{"formula": "Fe-Pt-Ni compound Fe2Pt3Ni3", "sg": "P4mm, No. 99", "case": "+1.5% biaxial strain parallel to (001), zero out-of-plane strain", "xc": "MACE-MPA-0 (machine-learned potential)", "energy relative to the unstrained cell [meV/atom]": 8.760, "mean in-plane stress, positive in tension [GPa]": 6.794}
{"formula": "B2 MgPd", "case": "+3% [001] uniaxial strain", "xc": "EAM (force field)", "volume [Å³/atom]": 17.9, "experimental value": "unstrained MgPd (Pm-3m): volume 15.19 Å³/atom (diffraction)"}
{"formula": "Al2NP", "sg": "Ima2, No. 46", "xc": "AM05", "remark": "doubtful: it includes the strain energy of another functional's geometry", "energy relative to the R3m order [meV/atom]": -26.82}
{"formula": "zinc germanium diarsenide (ZnGeAs2)", "sg": "R3m, No. 160", "case": "[1-100], [0001] shear strain component = +1.8%", "xc": "PET-OMAD-S (machine-learned potential)", "energy relative to the unstrained cell [meV/atom]": 0.561, "shear stress [GPa]": 0.455}
{"formula": "Lu2AlN3", "sg": "P-3m1", "case": "at 3 GPa", "xc": "DFT (PBE)", "lowest optical phonon at the zone centre (negative if imaginary) [cm⁻¹]": 91.87}
{"formula": "lead zinc iodide (PbZnI4)", "sg": "R-3m, No. 166", "xc": "HSE06 hybrid DFT", "calculated smallest direct gap [eV]": 2.884}
{"formula": "cubic cadmium(II) fluoride", "xc": "DFT (PBE)", "volume [Å³/atom]": 13.7, "experimental value": "volume 13.03 Å³/atom (diffraction)"}
{"formula": "zinc tungsten oxide (Zn4WO7)", "sg": "F-43m, No. 216", "case": "+1% isotropic strain within the (111) plane", "xc": "DFT (PBE)", "calculated smallest direct gap [eV]": 2.869}
{"formula": "GeSb2Se2Te2", "case": "2D form, -1.5% uniaxial strain along the shortest lattice vector", "xc": "rVV10", "remark": "doubtful", "electron affinity [eV]": 5.55}
{"formula": "BaSrZrTiO6", "sg": "Pmm2, No. 25", "xc": "DFT (PBE)", "volume [Å³/atom]": 14.1}
{"formula": "Si5C3Ge2", "sg": "Imm2, No. 44", "case": "+2% [001] uniaxial strain", "xc": "PET-MAD-S 1.6 (machine-learned potential)", "energy relative to the unstrained cell [meV/atom]": 3.342, "uniaxial stress, positive in tension [GPa]": 3.994}
{"formula": "stishovite (SiO2)", "sg": "P42/mnm", "xc": "DFT-LDA", "electron effective mass [m_e]": 0.59, "experimental value": "SiO2 (amorphous): electron mass 0.5 m_e (film, tunnelling effective mass, thermally grown thin oxide, Fowler-Nordheim tunnelling)"}
{"formula": "ordered GeS0.5Se0.5", "case": "2D form, biaxial strain ε_∥ = +2.4%", "xc": "DFT (PBE)", "mean distance to the nearest neighbour [Å]": 2.469, "height between the outermost atoms [Å]": 2.484, "shortest distance from S to its first shell of neighbours [Å]": 2.395, "longest distance from S to its first shell of neighbours [Å]": 2.541}
{"formula": "ordered In0.75Ga0.25P", "sg": "Cm, No. 8", "xc": "DFT-LDA", "remark": "doubtful: it includes the strain energy of another functional's geometry", "formation energy [eV/atom]": -0.23}
{"formula": "Zn8SSe4Te3", "sg": "P3m1, No. 156", "xc": "DFT (PBE)", "formation energy [eV/atom]": -0.59}
{"formula": "Fe-Pt-Ni compound FePtNi2", "sg": "P-3m1, No. 164", "xc": "AM05", "magnetic moment [μB/atom]": 1.08}
{"formula": "hafnium titanium sulfide (Hf2TiS6)", "sg": "P-3m1, No. 164", "case": "+1.6% isotropic strain within the (0001) plane", "xc": "GLLB-SC", "calculated smallest direct gap [eV]": 0.971}
{"formula": "PbGe3O8", "sg": "Cmmm, No. 65", "xc": "DFT (PBE)", "volume [Å³/atom]": 10.9}
{"formula": "Mn2SbCl", "sg": "P4mm, No. 99", "xc": "rev-vdW-DF2", "remark": "doubtful", "density of states within about 0.4 eV of the Fermi level [states/eV per atom]": 0.507}
{"formula": "LiBiBr4", "case": "sheet", "xc": "DFT-LDA", "electron effective mass [m_e]": 0.38}
{"formula": "strontium zirconium palladium silicide (SrZrPd4Si4)", "sg": "P4mm, No. 99", "xc": "DFT (PBE)", "volume [Å³/atom]": 17.5}
{"formula": "niobium diarsenide (NbAs2)", "sg": "C2/m, No. 12", "xc": "PET-OMat-S (machine-learned potential)", "formation energy [eV/atom]": -0.48}
{"formula": "SiGe", "sg": "P63/mmc", "xc": "DFT (PBEsol)", "remark": "doubtful: it includes the strain energy of another functional's geometry", "energy relative to the R3m structure [meV/atom]": 261.9}
{"formula": "Ti6BSi2", "sg": "P-62m, No. 189", "case": "[1-100], [0001] shear strain component = +4.5%", "xc": "DFT (PBE)", "density of states at the Fermi level [states/eV per atom]": 0.621, "energy relative to the unstrained cell [meV/atom]": 10.95, "shear stress [GPa]": 5.277}
{"formula": "NbMoTiVSi4", "sg": "Pmm2", "case": "+2.4% biaxial strain in the (010) plane, other dimensions held", "xc": "r2SCAN meta-GGA", "density of states within about 0.2 eV of the Fermi level [states/eV per atom]": 0.525}
{"formula": "Ag-Cd compound Ag2Cd", "sg": "I4/mmm, No. 139", "case": "+1.5% biaxial strain parallel to (001), zero out-of-plane strain", "xc": "r2SCAN meta-GGA", "density of states within about 0.2 eV of the Fermi level [states/eV per atom]": 0.279}
{"formula": "α-diantimony trioxide", "case": "+1% biaxial strain parallel to (001), zero out-of-plane strain", "xc": "HSE06@PBE", "calculated smallest direct gap [eV]": 4.258, "experimental value": "Sb2O3 (Pccn): optical gap 3.32 eV (taking the transition as direct, at an unstated temperature, by diffuse reflectance, on a powder)"}
{"formula": "AgSbO2", "sg": "Pmc21, No. 26", "xc": "DFT-LDA", "hole mass (harmonic mean over directions) [m_e]": 0.359}
{"formula": "Lu-Ni compound LuNi5", "sg": "P6/mmm, No. 191", "case": "+2.4% isotropic strain within the (11-20) plane", "xc": "DFT (PBEsol)", "strain normal to the (11-20) plane [%]": -1.831}
{"formula": "hafnium tin oxide (HfSnO4)", "sg": "Cmmm, No. 65", "xc": "DFT (PBE)", "calculated smallest direct gap [eV]": 1.961}
{"formula": "potassium lanthanum tin oxide (KLaSn2O6)", "sg": "P4/mmm, No. 123", "case": "-1% isotropic strain within the (110) plane", "xc": "DFT (PBE)", "remark": "doubtful", "hole mass (harmonic mean over directions) [m_e]": 1.943}
{"formula": "scandium aluminum oxide (ScAl3O6)", "sg": "Cm, No. 8", "xc": "mBJ", "hole mass (harmonic mean over directions) [m_e]": 5.046}